Relaxed structures from a DFT study of InGaZnO4 (R3m) with Sc on 6.25% of the Zn sites (7.7×10²⁰ cm⁻³); crystal with Ga and Zn in separate layers, periodic array of neutral dopants, at the undoped r2SCAN lattice

They can include metastable forms, forms that only their symmetry keeps from distorting, and reference structures, such as a clean host or a free molecule. Many lattices were held, and may come from another functional.

A doped cell (16 Ga, 16 In, 64 O, 1 Sc and 15 Zn atoms), relaxed in r2SCAN on the undoped crystal's lattice:
112
Lattice="-6.6213 3.8228 8.5883 6.6213 3.8228 8.5883 0 7.6456 -8.5883" pbc="T T T"
O 0 7.65 -6.077
O 0 3.832 -4.109
O -1.648 6.686 -4.109
O 1.648 6.686 -4.109
O -3.305 9.562 -4.107
O 0 9.575 -4.117
O 3.305 9.562 -4.107
In 0 7.659 -3.074
O 0 5.734 -1.959
O -1.648 8.592 -1.984
O 1.648 8.592 -1.984
Zn -1.689 8.645 -0.023
Zn 1.689 8.645 -0.023
Sc 0 5.734 0.053
O 0 1.914 0.548
O -1.691 4.758 0.531
O 1.691 4.758 0.531
O -3.309 7.644 0.548
O 3.309 7.644 0.548
O 0 7.687 0.531
O -4.967 10.512 0.552
O -1.66 10.525 0.558
O 1.66 10.525 0.558
O 4.967 10.512 0.552
O 0 5.734 2.364
Ga 0 1.914 2.521
O -1.659 2.872 2.494
O 1.659 2.872 2.494
O -3.308 5.729 2.494
O 3.308 5.729 2.494
Ga -3.308 7.644 2.521
Ga 3.308 7.644 2.521
O -4.962 8.599 2.511
O -1.65 8.602 2.494
O 1.65 8.602 2.494
O 4.962 8.599 2.511
Ga -4.967 10.512 2.52
Ga -1.657 10.518 2.531
Ga 1.657 10.518 2.531
Ga 4.967 10.512 2.52
O -3.314 11.466 2.52
O 0 11.469 2.509
O 3.314 11.466 2.52
Ga -1.679 4.765 2.564
Ga 1.679 4.765 2.564
Ga 0 7.672 2.564
O -4.959 4.781 4.481
O -1.629 4.794 4.485
O 1.629 4.794 4.485
O 4.959 4.781 4.481
O -3.295 7.637 4.471
O 0 7.615 4.485
O 3.295 7.637 4.471
O -1.654 10.505 4.481
O 1.654 10.505 4.481
O 0 13.38 4.483
In -4.954 8.595 5.514
In 4.954 8.595 5.514
In -3.31 11.469 5.545
In 3.31 11.469 5.545
In -1.655 2.867 5.558
In 1.655 2.867 5.558
In -3.31 5.735 5.558
In 0 5.734 5.62
In 3.31 5.735 5.558
In -1.655 8.601 5.558
In 1.655 8.601 5.558
In 0 11.469 5.551
O -3.308 3.825 6.607
O 0 3.81 6.625
O 3.308 3.825 6.607
O -4.97 6.701 6.604
O -1.666 6.696 6.625
O 1.666 6.696 6.625
O 4.97 6.701 6.604
O -3.322 9.555 6.604
O 0 9.554 6.607
O 3.322 9.555 6.604
O -1.659 12.422 6.607
O 1.659 12.422 6.607
Zn -3.315 3.82 8.574
Zn 0 3.827 8.593
Zn 3.315 3.82 8.574
Zn -4.945 6.639 8.565
Zn 4.945 6.639 8.565
Zn -1.651 6.688 8.593
Zn 1.651 6.688 8.593
Zn -3.256 9.564 8.565
Zn 0 9.563 8.574
Zn 3.256 9.564 8.565
Zn -1.65 12.427 8.572
Zn 1.65 12.427 8.572
O -3.302 5.723 9.146
O 0 5.734 9.145
O 3.302 5.723 9.146
O -1.642 8.599 9.146
O 1.642 8.599 9.146
O 0 11.47 9.14
Ga -3.307 5.73 11.119
Ga 0 5.734 11.119
Ga 3.307 5.73 11.119
O -1.655 6.69 11.097
O 1.655 6.69 11.097
Ga -1.65 8.6 11.119
Ga 1.65 8.6 11.119
O 0 9.561 11.108
Ga 0 11.47 11.108
In -1.655 6.69 14.14
In 1.655 6.69 14.14
In 0 9.557 14.133
O 0 7.65 15.195
Zn 0 7.639 17.16
